DFT results

When LiCuS [No. 216] is calculated with SG4, the volume is 13.7 Å³/atom.

When Ba2Cu3S5 [Cmmm] (+3% biaxial strain in the (001) plane) is calculated with HISS (remark: doubtful: it relaxed to a cell whose proportions differ from the given one's by over 8%), the volume is 25.9 Å³/atom.

When HfTaCoNi [No. 38] is calculated with rev-vdW-DF2, the volume is 14.9 Å³/atom.

When MgHg4STe4 [No. 119] (at 4.5 GPa) is calculated with HISS+SOC, the volume is 29.7 Å³/atom.

We ran BEEF-vdW on PtCd3 [No. 123] and found that its volume is 20.6 Å³/atom.

We ran DFT-LDA on Ba2La2O2S3 [No. 12] and found that its volume is 24.3 Å³/atom.

We ran DFT (PBEsol) on Mg3HgS4 [No. 215] (-0.75% uniaxial strain along [001]) and found that its volume is 23.2 Å³/atom.

When beta-beryllium oxide is calculated with WC, the volume is 7.3 Å³/atom. As measured, it has a volume of 6.97 Å³/atom (diffraction).

When W2GaC [R3m] (+1.2% biaxial strain in the (0001) plane) is calculated with PET-OMAD-S (machine-learned potential), the volume is 13.0 Å³/atom.

We ran DFT-LDA on MgCu2ZnGa2 [No. 164] and found that its volume is 14.2 Å³/atom.

We ran DFT-LDA on PbZnSeTe [Cc] and found that its volume is 27.6 Å³/atom.

We ran HSE03 on CdHgS2 [No. 26] and found that its volume is 25.8 Å³/atom.

We ran MACE-MPA-0 (machine-learned potential) on rhombohedral perovskite LaCuO3 and found that its volume is 11.8 Å³/atom. As measured, LaCuO3 (R-3c) has a volume of 11.54 Å³/atom (diffraction).

When AuAlS2 [C2] is calculated with DFT (PBEsol), the volume is 21.5 Å³/atom.

When LuNbS4 [C2/c] is calculated with DFT (PBEsol), the volume is 20.2 Å³/atom.

We ran r2SCAN meta-GGA on Ga2Al5Sb7 [No. 160] and found that its volume is 29.3 Å³/atom.

When KCoO2 [No. 129] (-2% biaxial strain in the (001) plane) is calculated with HSE06 hybrid DFT (remark: not the ground state), the volume is 14.2 Å³/atom. Experimentally, unstrained KCoO2 (P4/nmm) has a volume of 14.36 Å³/atom (diffraction).

We ran r2SCAN meta-GGA on SrBaSeTe [No. 160] and found that its volume is 37.2 Å³/atom.

We ran r2SCAN meta-GGA on CsY2TlSe4 [P-6m2] and found that its volume is 30.8 Å³/atom.

We ran r2SCAN meta-GGA on CrAu5 [No. 12] (remark: not the ground state) and found that its volume is 17.2 Å³/atom.

When GeSi3 [No. 115] is calculated with DFT (PBEsol), the volume is 20.6 Å³/atom.

When Ga4Te3Se [P3m1] (at 6 GPa) is calculated with HSE06+D3(BJ), the volume is 24.3 Å³/atom.

When MgLa2TiO6 [No. 14] is calculated with SevenNet-l3i5 (machine-learned potential), the volume is 12.5 Å³/atom. Experimentally, MgLa2TiO6 (P21/c) has a volume of 12.10 Å³/atom (diffraction).

When CrRh3 [No. 221] is calculated with rVV10, the volume is 13.9 Å³/atom.